DFT results

Compound & Symmetry & Case & Theory & Result & measured \\
\hline
Al5P2As3 & I-4m2 & (100) surface, 7.9 Å film & r2SCAN meta-GGA & mean distance to the nearest neighbour 2.380 Å; distance between the film's outermost nuclei 6.586 Å; shortest distance between two atoms 2.328 Å & - \\
zinc-blende ZnSe(110) surface & - & 6.0 Å thick & r2SCAN meta-GGA & electron affinity 3.49 eV & electron affinity 4.12 eV ((110) face, photoemission ionisation energy minus band gap) \\
NiCoSi2 & Pmmm, #47 & Ir_{Co} defect, -3.6% biaxial strain in the (100) plane, 1/8 doping & DFT (PBEsol) & substitution energy 0.52 eV & - \\
NiCo5Fe6 & Pmmm, #47 & Cu_{Fe} defect (next to 6 Co and 2 Ni), 16.7% Cu substitution & DFT (PBEsol) & density of states within about 0.4 eV of the Fermi level 0.790 states/eV per atom; spin polarisation near the Fermi level -57.29 %; net spin moment of the cell 22.61 μB; largest spin moment on one atom 2.730 μB & - \\